## Si2W2Zr [I4/mmm, No. 139]
SevenNet-l3i5 (machine-learned potential) results
V/N: 17 A^3/atom

## Si4TiW2Zr [Pmm2, No. 25]
DFT (LDA) results
density of electronic states g(E) within roughly 0.2 eV on either side of the Fermi level: 0.414 states/eV per atom

## AlB2-type chromium diboride [P6/mmm, No. 191], at 4 gigapascals
RPBE results
density of electronic states g(E) within roughly 0.2 eV on either side of the Fermi level: 0.650 states/eV per atom
mean magnitude of the group velocity on the Fermi surface: 3.128 10⁵ m/s
spin polarization near the Fermi level: 50.12 %
maximum atom-resolved spin moment: 1.626 μB
experiment: CrB2 (hexagonal C32 (AlB2-type), P6/mmm) at ambient pressure: ordered moment = 0.5 μB (single crystal, for Cr, neutron scattering)

## anatase TiO2 [I41/amd], +2% biaxial strain in the (001) plane
GFN1-xTB (tight binding) results
calculated min. direct gap: 1.715 eV
experiment: unstrained TiO2 (anatase, I41/amd): smallest direct gap = 3.5 eV

## wurtzite boron monophosphide
GFN1-xTB (tight binding) results
V/N: 12 A^3/atom
experiment: BP (F-43m): volume = 11.68 Å³/atom (diffraction)

## Rb2TeCl3Br3 [R3m], +4.5% uniaxial strain along [11-20]
MACE-MPA-0 (machine-learned potential) results
V/N: 37 A^3/atom

## AlB2N3 [P63mc], -0.5% biaxial strain in the (0001) plane
DFT (LDA) results
unit-cell parameter a: 2.711 Å
cell length c: 13.56 Å
calculated density: 3.487 g/cm^3
⟨dNN⟩: 1.586 Å
shortest bond length from B to its first coordination sphere: 1.511 Å
maximum first-shell B–neighbour separation r_max: 1.653 Å

## NaLiGa2Te4 [P-421m]
DFT-PBEsol results
energy relative to the I-4 ordering: 105.8 meV per atom

## ordered Ge0.25Si0.75O2 [C2, No. 5]
DFT-PBEsol results
shortest bond length from O to its first coordination sphere: 1.630 Å
maximum first-shell O–neighbour separation r_max: 1.761 Å

## GaS [R-3m], -2.4% biaxial strain in the (0001) plane
PBE+D3(BJ) results
remark: without LO-TO splitting
highest Γ-point phonon frequency: 384 cm-1
experiment: GaS (3R rhombohedral R-3m): highest zone-centre phonon = 362 cm⁻¹ (film, Raman)

## Pb2InNbO6 (PIN) [Amm2, No. 38]
revPBE results
remark: doubtful: it includes the strain energy of another functional's geometry
formation enthalpy: -1.6 eV atom⁻¹

## ordered Ge0.5Sn0.5F2 [P4/nmm, No. 129]
rev-vdW-DF2 results
effective mass of electrons: 1.24 m0

## Hg2SeTe [P3m1], +1% uniaxial strain along [11-20]
Stillinger-Weber (force field) results
minimum optical phonon frequency ω_min at the Γ point (imaginary modes negative): 41.03 cm-1

## HfN6Ru5 [P-6m2, No. 187]
DFT-PBEsol results
density of electronic states g(E) within roughly 0.4 eV on either side of the Fermi level: 0.496 states/eV per atom

## NiPd [Pm-3m]
LAK results
magnetic moment: 0.6 μB/atom

## zinc aluminate spinel
DFT-PBE results
bulk modulus K: 189 GPa
experiment: bulk modulus = 201.7 GPa (gahnite, powder, isothermal, third-order Birch-Murnaghan, unusually high K' = 7.62)